DFT (LDA) run on SiGe4C (P3m1), +0.75% uniaxial strain along [1-100] finished: minimum optical phonon frequency ω_min at the Γ point (imaginary modes negative) = 67.73 1/cm
DFT-PBEsol run on TiCrRu5Ir (Amm2) finished: formation energy from the elements = -0.13 eV/atom
EAM (force field) run on Ti2CoAl3 (R-3m) (remark: doubtful: it relaxed to a cell whose proportions differ from the given one's by over 8%) finished: minimum optical phonon frequency ω_min at the Γ point (imaginary modes negative) = -44.22 1/cm
PET-MAD-S 1.6+D3(BJ) (machine-learned potential) run on Ca2H2BrI (P4mm) finished: formation energy from the elements = -1.54 eV/atom
DFT (LDA) run on SrAgPt2Sn (I-4m2) finished: average volume per atom = 21.2 Å³ per atom
DFT-PBEsol run on Pt3Au2 (P-3m1) finished: compression modulus = 238 GPa
DFT (r2SCAN) run on HfZrZnIn (I4/mmm), at 5 GPa finished: minimum optical phonon frequency ω_min at the Γ point (imaginary modes negative) = 70.35 1/cm
DFT (LDA) run on SnZnS2 (R-3m) finished: average volume per atom = 19.1 Å³ per atom
vdW-DF2 run on YPdP (P63/mmc) finished: average volume per atom = 20.5 Å³ per atom
GW (G₀W₀@r2SCAN) run on CaCu2SiS4 (I-42m), +1.6% uniaxial strain along [100], other dimensions held finished: calculated energy band gap = 2.63 eV
MACE-MPA-0 (machine-learned potential) run on NaLi2YAs2 (P-3m1) finished: formation energy from the elements = -0.91 eV/atom
AM05 run on Y3Mg (Pm-3m), on the lattice of Y3Al finished: calculated energy band gap = 0.00 eV
DFT-PBEsol run on Ba4Tl3InBi4 (Cm) (remark: doubtful) finished: mean electronic dielectric constant ε∞ = 16.77, direction-averaged n(0) = 4.095
rVV10 run on NiNbTe (P3m1), on the lattice of NiSbTe finished: avg. NN distance rNN = 2.515 angstrom, ⟨d⟩ from the Nb site to its 3 NNs = 2.452 angstrom
DFT-PBEsol run on NaTlTeSe4 (Cm) finished: formation energy from the elements = -0.32 eV/atom
vdW-DF2 run on MoGeSi (P4/mmm) finished: compression modulus = 131 GPa
DFT-PBEsol run on Pd2PtTe6 (R-3) finished: average volume per atom = 24.0 Å³ per atom
hybrid DFT (HSE06) run on CdGa4Bi4Te (R3m), -1.5% biaxial strain in the (11-20) plane finished: elastic strain energy = 4.337 meV per atom, average in-plane stress (σxx + σyy)/2 (tensile > 0) = -1.440 GPa
PET-OMAD-S (machine-learned potential) run on Si2SO3 (C2) finished: average volume per atom = 16.7 Å³ per atom
DFT (r2SCAN) run on Ti6Al2P (P-62m) finished: crystallographic density Dx = 4.243 g/cm³, avg. NN distance rNN = 2.614 angstrom, a-axis length = 7.145 angstrom, unit-cell parameter c = 3.295 angstrom, ⟨d⟩ from the Al site to its 9 NNs = 2.740 angstrom
r2SCAN+rVV10 run on Ni3SeO5 (R3) finished: average volume per atom = 12.4 Å³ per atom
AM05 run on Au2AgZn (P4/mmm), at 6 GPa finished: minimum optical phonon frequency ω_min at the Γ point (imaginary modes negative) = 74.64 1/cm
PET-OMat-S (machine-learned potential) run on Mg4AuGa (I422) finished: compression modulus = 55 GPa
DFT-PBEsol run on VF3 (Pm-3m) (remark: without LO-TO splitting) finished: highest-frequency Γ mode without LO–TO splitting = 527 1/cm
DFT-PBEsol run on Na2ZnO2 (R-3m) (remark: doubtful: two programs disagree under PBEsol) finished: average volume per atom = 15.0 Å³ per atom
DFT-PBEsol run on RbAuC2 (P4/mmm) finished: average volume per atom = 25.7 Å³ per atom
HSE06+D3(BJ) run on NSe2 (Im-3) finished: calculated energy band gap = 0.60 eV
hybrid DFT (HSE06) run on ordered AlP0.4As0.4Sb0.2 (I-4m2), on the lattice of Ga5P2As2Sb finished: calculated Eg^dir = 1.611 eV
PET-OMAD-S (machine-learned potential) run on Zn3STe2 (P-3m1) finished: elastic stiffness c44 = 35.72 GPa, polycrystalline Poisson's ratio ν (Hill average) = 0.319, longitudinal wave velocity of the polycrystalline aggregate = 4.077 km s⁻¹, polycrystalline transverse sound velocity = 2.101 km s⁻¹, Debye temperature from elastic constants = 256.9 K
hybrid DFT (HSE06) run on Eu2CdBi2 (Cmc21) (remark: doubtful: it relaxed to a cell whose proportions differ from the given one's by over 8%) finished: maximum local spin moment = 7.002 μB
DFT-PBEsol run on AuPd2In3 (P4/mmm) finished: compression modulus = 121 GPa
DFT (r2SCAN) run on In (I4/mmm), -0.8% uniaxial strain along [110] finished: average volume per atom = 26.2 Å³ per atom [experiment: unstrained In (I4/mmm): volume = 25.49 Å³/atom (diffraction)]